DFT results

r2SCAN run on Ag2AlGaS4 (I-4) finished: volume = 21.4 Å³ per atom
the Bethe-Salpeter equation for an X-ray absorption spectrum (on r2SCAN's bands) run on Cu2MgSSiTe3 (Cm) finished: cross-section at the first peak of the S K edge by the Bethe-Salpeter equation = 0.13 Mb
HSEsol run on silver aluminium telluride (AgAlTe2) (I-42d) finished: static dielectric constant = 9.0
r2SCAN+U run on Br8Li5Mo (Cmmm) finished: computed band gap = 3.62 eV
r2SCAN, with a core hole run on Ir2OSc6 (P21/c) finished: mean Sc 2p3/2 binding energy with a core hole = 398.71 eV, range of the Sc 2p3/2 binding energies over the sites = 0.15 eV
HSE06 run on B4Ga8O18 (Cm) finished: computed least direct gap = 4.82 eV, density = 4.35 g/cm³, energy above competing phases = 6 meV/atom; vs observed: B4Ga8O18 (C2/m): band gap 4.46 eV (powder, sol-gel synthesis)
Boltzmann equation in r2SCAN, with Na's mass set to 92 run on Al5NaO12Ti2 (Pbam), temperature: 300, mass of: Na, mass: 92.0 finished: mean lattice thermal conductivity at 300 K by the Boltzmann equation in r2SCAN, with one element's mass changed = 8.55 W/(m K), lattice thermal conductivity in its best direction at 300 K by the Boltzmann equation in r2SCAN, with one element's mass changed = 17.52 W/(m K), lattice thermal conductivity in its worst direction at 300 K by the Boltzmann equation in r2SCAN, with one element's mass changed = 3.96 W/(m K), ratio of the best direction's lattice thermal conductivity to the worst's at 300 K by the Boltzmann equation in r2SCAN, with one element's mass changed = 4.43, mean lattice thermal conductivity with one isotope of each element at 300 K by the Boltzmann equation in r2SCAN, with one element's mass changed = 8.64 W/(m K), mean width of the phonons, as a share of their frequency, at 300 K by the Boltzmann equation in r2SCAN, with one element's mass changed = 1.53 %
HSE06 run on Ba5Nb4O15 (P-3m1) (remark: without LO-TO splitting) finished: highest zone-center phonon = 872 cm⁻¹
r2SCAN+rVV10 run on AlNaTe2 (I-42d) finished: density = 3.84 g/cm³, energy above competing phases = 8 meV/atom, cohesive energy = 3.27 eV/atom
r2SCAN run on AgInZr6 (Fm-3m) finished: magnetic moment = 0.00 μB per atom
strained cells' levels (r2SCAN, without spin-orbit coupling) run on germanium ditelluride (GeTe2) (I-42d) finished: holes' deformation potential = 2.9 eV
r2SCAN run on cristobalite-type BAsO4 (I-4) finished: electronic permittivity by r2SCAN = 2.89
r2SCAN with independent particles and r2SCANh's gap run on Ge2O6Ti (P42/mnm), gap: own, wavelength: 589, thickness: 500 finished: spread of the onset of absorption between polarisations = 0.31 eV, absorption coefficient at 589 nm = 0.00 per μm, limiting solar efficiency of a film 500 nm thick = 0.1 %, electronic permittivity by independent particles = 4.54, Abbe number = 25.1
r2SCAN+rVV10 run on Se3Si2 (Pnma) finished: magnetic moment = 0.00 μB per atom
r2SCAN run on Mo2Ni3P (P63/mmc) finished: volume = 11.8 Å³ per atom
r2SCANh run on BaCl4Zn (Pnna) finished: volume = 28.8 Å³ per atom; vs observed: BaCl4Zn (Pbcn): volume 28.37 Å³/atom (diffraction)
r2SCAN run on Gd2InO7Sb(010) surface (Imma) finished: surface energy = 1.27 J/m²
r2SCAN run on In3Rh4Tb2 (Cmce) finished: plasma energy in r2SCAN = 2.54 eV, resistivity at 300 K of a square wire 8 nm wide in r2SCAN = 83.9 μΩ cm, phonon-limited resistivity at 77 K by Ziman's formula in r2SCAN = 14.16 μΩ cm, Drude lifetime of the electrons at 300 K in r2SCAN = 10.8 fs, rise of the phonon-limited resistivity with temperature at 300 K in r2SCAN = 0.346 % per K, ratio of the highest to the lowest resistivity by direction = 1.54
r2SCAN+rVV10 run on NaSiS2 (P2/m) finished: bulk modulus = 33 GPa
r2SCAN+rVV10 run on HgGa4Sb4Te (R3m) finished: volume = 29.6 Å³ per atom
r2SCAN run on LaPd5(10-10) surface (P6/mmm) finished: surface energy = 1.46 J/m²
r2SCAN run on Mg2NSc6 (Fm-3m) finished: ratio of the second-greatest to the greatest of the three principal plasma energies = 1, share of sunlight that a flat surface absorbs = 44 %, transmittance of daylight through a film 10 nm thick = 41 %, plasmonic quality −ε1/ε2 at 633 nm = 0.48, reflectance at 633 nm = 60 %, contrast of the reflectance between polarisations at 633 nm = 0 points
r2SCAN+U run on BaF7GaMn (C2/c) finished: formation energy = -3.37 eV per atom
r2SCAN+rVV10 run on Cd5S4Te(100) surface (I-4m2) finished: surface energy = 0.51 J/m²
r2SCAN+rVV10 run on S2Sc2Te(0001) surface (P-3m1) finished: ionization energy = 5.91 eV
r2SCAN+rVV10 run on CaHgO2 (R-3m) finished: formation energy = -1.96 eV per atom
Meep, on r2SCAN run on ScNiB4 (Pbam) finished: wire-grid extinction ratio at 365 nm = 29.2 dB, wire-grid transmittance at 365 nm = 65 %
Boltzmann equation in r2SCAN+rVV10 run on YNiSb (F-43m) finished: share of the lattice thermal conductivity that is tunnelling between modes at 300 K by the Boltzmann equation in r2SCAN = 0.96 %, ratio of the best direction's lattice thermal conductivity to the worst's at 300 K by the Boltzmann equation in r2SCAN = 1.00, lattice thermal conductivity in its worst direction at 300 K by the Boltzmann equation in r2SCAN = 9.77 W/(m K), mean width of the phonons, as a share of their frequency, at 300 K by the Boltzmann equation in r2SCAN = 0.76 %, mean lattice thermal conductivity at 300 K by the Boltzmann equation in r2SCAN = 9.77 W/(m K); vs observed: thermal conductivity 2.3 W/(m K) (300 K, lattice part)
HSE06 run on NaNb3O6 (Immm) finished: computed least direct gap = 0.76 eV
strained cells' stresses (r2SCAN) run on AgInSe4Zn2 (I-42m) finished: longitudinal modulus, as AMSET was given it = 85 GPa
r2SCAN run on dihafnium nitride (Hf2N) (Pnnm) finished: formation energy = -1.35 eV per atom
HSE06 run on Ge2MgO5 (Pbam) finished: computed least direct gap = 4.81 eV